First-principles data

r2SCAN meta-GGA gives tetragonal ReMn₃Al₅Si₃ [P4mm] a rigidity modulus of 135 GPa and an E of 317 GPa. r2SCAN+rVV10 gives the (31-3) surface plane of monoclinic NaAgSe₂ [C2/m] a WF of 4.45 eV. a learned potential, on a structure that the potential relaxed and DFT didn't predicts that monoclinic Li₅Si₂B₁₂ [Cm] has a volume after relaxation with a machine-learning interatomic potential instead of DFT of 10.39 Å^3/atom, a MLIP formation energy (MLIP-relaxed structure, no DFT relaxation) of -0.161 eV atom⁻¹ and an energy relative to competing phases from a machine-learning potential, on a geometry optimized with the potential but not with DFT of 78 meV atom⁻¹. vdW-DF-cx gives WTe5 [Cmcm] a calculated band-gap energy of 0.00 eV. r2SCAN meta-GGA gives BN [F-43m] (temperature: 300, grain: 20) a lattice thermal conductivity κL in the c direction at 300 K from the phonon BTE with the r2SCAN functional of 849.81 W/m-K. In experiments on it, the thermal conductivity is 6 W/(cm K) (cubic, 300 K). r2SCAN meta-GGA predicts that the (110) surface plane of cubic Lu₃GaN [Pm-3m] has an E_surf of 1.46 J/m^2. perturbation theory (r2SCAN) predicts that Tl3Sc3Te2Se4 [C2/m] (temperature: 900, bands: hse06, carriers: electrons, doping: 19) has an ion-clamped dielectric constant passed to AMSET of 9.6. r2SCAN's bands fitted to HSE06's (with spin-orbit coupling) predicts that orthorhombic PdAu₂SiSe₄ [Ibam] (temperature: 900, bands: hse06, carriers: holes, doping: 19) has a band gap used in the calculation (HSE06 with spin-orbit coupling) of 1.36 eV. r2SCAN+U gives hexagonal MgGeO₃ [P6₃/mmc] (without spin polarization) a calculated minimum direct band gap of 3.04 eV. As measured, MgGeO3 (Pbca) has an optical gap of 5.68 eV (polycrystal, 295 K, diffuse reflectance). r2SCANh gives tetragonal Ba₄Zr₃TiO₁₂ [I4mm] (remark: without LO-TO splitting) a highest Γ-point phonon frequency of 804 1/cm. HSEsol predicts that rhombohedral InAsTe₃ [R3m] has an average volume per atom of 28.9 Å^3/atom. AMSET without the carriers' screening of phonons (r2SCAN's bands fitted to HSE06's, with spin-orbit coupling) predicts that MgCd4Te5 [I-4m2] has a ratio of POP to total scattering rate for electrons in the pristine crystal at T = 600 K of 96 %, a ratio of the maximum n-type power factor along the best axis to the worst-axis power factor at the same carrier concentration (AMSET, 600 K) of 1.0, a maximum n-type power factor along the best axis at 600 K (AMSET) of 4.3 μW/(cm K²), an electron conductivity σn at 600 K (10¹⁹ electrons/cm³, AMSET) of 199 S/cm and an electron mobility at n = 10¹⁹ cm⁻³ and 600 K (AMSET) of 124 cm²/Vs. r2SCAN meta-GGA predicts that W5NiIr4 [P21/m] has an average volume per atom of 14.5 Å^3/atom. r2SCAN+rVV10 predicts that trigonal LiSeH [P-3m1] has a formation energy per atom of -0.65 eV atom⁻¹. optB86b-vdW gives trigonal BS [P-3m1] a calculated band-gap energy of 2.05 eV. When BS (rhombohedral (r-BS), R-3m) is measured, the optical gap is 3.1 eV (powder, absorption onset at 400 nm, p-type, UV-vis absorption). at 0 K, r2SCAN+rVV10 gives NbVTe2Cl6O2F8 [Pm] a largest linear electro-optic coefficient at constant strain of 20.66 pm/V, a largest n³r at constant strain of 116.9 pm/V and a best-direction ratio of clamped n³r to the dielectric constant along the field of 12.04 pm/V. strained cells' levels (r2SCAN, without spin-orbit coupling) predicts that tetragonal Cu₄CdZnSn₂S₈ [P-42m] has a deformation potential Ξ of the conduction band of 4.9 eV. r2SCAN meta-GGA gives the (100) surface plane of monoclinic SrLa₄Pb₂GeBi [C2/m] an E_surf of 0.81 J/m^2. a learned potential, on a structure that the potential relaxed and DFT didn't predicts that orthorhombic Ba₂Ca₄Ge₃N₄ [Ccce] has a volume after relaxation with a machine-learning interatomic potential instead of DFT of 22.68 Å^3/atom, a MLIP formation energy (MLIP-relaxed structure, no DFT relaxation) of -0.738 eV atom⁻¹ and an energy relative to competing phases from a machine-learning potential, on a geometry optimized with the potential but not with DFT of 103 meV atom⁻¹. r2SCAN meta-GGA gives orthorhombic CoGe₂ [Cmce] a rigidity modulus of 77 GPa and an E of 197 GPa. GGA-PBEsol predicts that rhombohedral LaSn₆Ru₃IrTe₆ [R-3] has a calculated minimum direct band gap of 0.81 eV. r2SCAN with the gap of HSE06, with independent particles predicts that Mg20SiAs12 [Im-3] has an extinction coefficient k of the film at 248 nm of 2.86 and a n_film(248 nm) of 2.15. B3LYP predicts that SrGe3Se4 [R3m] (remark: without LO-TO splitting) has a highest Γ-point phonon frequency of 184 1/cm. r2SCAN+D4 predicts that orthorhombic ordered GeSe₀.₅S₀.₅ [Pmn2₁] has a formation energy per atom of -0.25 eV atom⁻¹. r2SCAN meta-GGA gives hexagonal Hf₂CSe [P6₃/mmc] a formation energy per atom of -1.31 eV atom⁻¹. r2SCAN meta-GGA predicts that the (01-13) surface plane of trigonal Fe₇Co₂ [P-3m1] has an E_surf of 2.61 J/m^2. r2SCAN meta-GGA gives tetragonal ThCoGe₃ [I4mm] a magnetic moment of 0.00 μB per atom. r2SCAN meta-GGA predicts that the (101) surface plane of tetragonal Rb₃ReO₅ [P-42₁m] has a valence band maximum below the vacuum level of 3.74 eV. r2SCAN meta-GGA predicts that rhombohedral LiPt₂Al₄ [R-3m] has a lowest of the three principal plasma energies of 7.36 eV, a ratio of the second-largest to the largest principal plasma energy of 1, a total solar absorptance of a smooth, flat surface of 22 %, a daylight transmittance at a film thickness of 10 nm of 69 %, a Q_LSP (−ε′/ε″) at 800 nm of 4.47 and a power reflection coefficient at 800 nm of 92 %. r2SCAN meta-GGA gives hexagonal Mg₂CoH₆ [P6₃mc] a polarised reflectance contrast ΔR at 555 nm of 10 points. r2SCAN meta-GGA predicts that SrBr3 [R-3c] has an average volume per atom of 31.1 Å^3/atom. r2SCAN+rVV10 predicts that Si2TeSe3 [C2] has a calculated band-gap energy of 2.07 eV.